InAl5As6 in P3m1 was studied in r2SCAN meta-GGA, where its volume equals 23.8 Å³/atom.

Zr3NbO8 in P-43m was studied in SCAN, where its calculated band gap equals 0.00 eV.

Ti6Al2O in Fm-3m was studied in r2SCAN meta-GGA, where its density equals 4.394 g/cm³, its mean distance to the nearest neighbour equals 2.282 Å, its lattice constant a equals 8.142 Å and its mean distance from the O site to its 6 nearest neighbours equals 2.112 Å.

Within HSE12s+SOC, Hf2TiTe6 in P-3m1 (biaxially strained by -2% in the (0001) plane) is found to have a calculated band gap of 0.00 eV.

Within r2SCAN meta-GGA, HfZrW2V4Ge4 in I4mm is found to have a lowest optical phonon at the zone centre (negative if imaginary) of 78.24 cm⁻¹.

CsLi2TeBr in I4mm (same cell size and shape as CsLi2TeCl) was studied in GGA-PBEsol, where its mean distance to the nearest neighbour equals 2.879 Å and its mean distance from the Br site to its 4 nearest neighbours equals 2.661 Å.

Within SOGGA, HfTaN in Pmn2_1 (same cell size and shape as HfZrN) is found to have a calculated band gap of 0.00 eV.

Li6NCl3 in P-3m1 was studied in GGA-PBEsol, where its volume equals 13.9 Å³/atom.

Within mBEEF, VRuO4 in Cmmm (same cell size and shape as TaRuO4) is found to have a net moment of 0.48 μB/atom.

Within DFT-LDA, Fe2RuIn3 in P4/mmm is found to have a density of states within about 0.2 eV of the Fermi level of 1.134 states/eV per atom, a spin polarisation near the Fermi level of -65.36 % and a largest spin moment on one atom of 1.873 μB.

Within SevenNet-l3i5 (machine-learned potential), CdZn4S2Te3 in R3m is found to have a volume of 27.0 Å³/atom.

TaW2Mo2C5 in P3m1 was studied in MACE-MPA-0 (machine-learned potential), where its energy of formation equals -0.13 eV/atom.

Hf2S in P6_3/mmc was studied in GGA-PBEsol (remark: doubtful), where its density of states within about 0.2 eV of the Fermi level equals 0.451 states/eV per atom.

Within r2SCAN meta-GGA, Sc3In2Sn in P4/mmm is found to have a lattice constant a of 3.241 Å, a lattice constant c of 12.81 Å, a density of 5.962 g/cm³, a mean distance to the nearest neighbour of 3.129 Å and a mean distance from Sn to its 12 nearest neighbours of 3.173 Å.

WNiB in Cmcm was studied in PET-OMat-S (machine-learned potential), where its energy of formation equals -0.30 eV/atom.

PdNi2Ge4 in R-3m (+4.5% biaxial strain in the (0001) plane, other dimensions held) was studied in r2SCAN+rVV10, where its density of states within about 0.2 eV of the Fermi level equals 0.354 states/eV per atom, its energy relative to the unstrained cell equals 54.85 meV/atom and its mean in-plane stress, positive in tension equals 11.56 GPa.

Within PET-MAD-S 1.6 (machine-learned potential), WPd2In in P4/mmm (remark: without LO-TO splitting) is found to have a top optical phonon of 182 cm-1.

Within HSE06+D3(BJ), ZrVBr6 in P-31m is found to have a calculated band gap of 2.38 eV.

Within TASK, Ba4Li3AgAs4 in Imm2 is found to have a hole mass (harmonic mean over directions) of 0.363 m_e.

Within HSE03, HgLaScCd in F-43m is found to have a lowest optical phonon at the zone centre (negative if imaginary) of 65.03 cm⁻¹.

BaZn3In in I4mm was studied in GGA-PBEsol, where its energy of formation equals -0.22 eV/atom.

Within rVV10, Nb3WS8 in C2/m (remark: doubtful: the cell and its end members may not have kept one structure) is found to have an energy of mixing from NbS2 and WS2 in the P-3m1 structure of 2.168 meV/atom.

CaAuZn3 in I4mm was studied in GGA-PBEsol, where its volume equals 18.8 Å³/atom.

In experiments on unstrained Fe3Sn (P63/mmc), the ordered moment is 2.2 μB (for Fe, saturation magnetisation). Within DFT-LDA, D019 Fe3Sn (biaxially strained by +2.4% in the (0001) plane) is found to have a density of states within about 0.2 eV of the Fermi level of 0.977 states/eV per atom, a spin polarisation near the Fermi level of -28.35 %, a largest spin moment on one atom of 2.042 μB, an energy relative to the unstrained cell of 12.25 meV/atom and a mean in-plane stress, positive in tension of 5.769 GPa.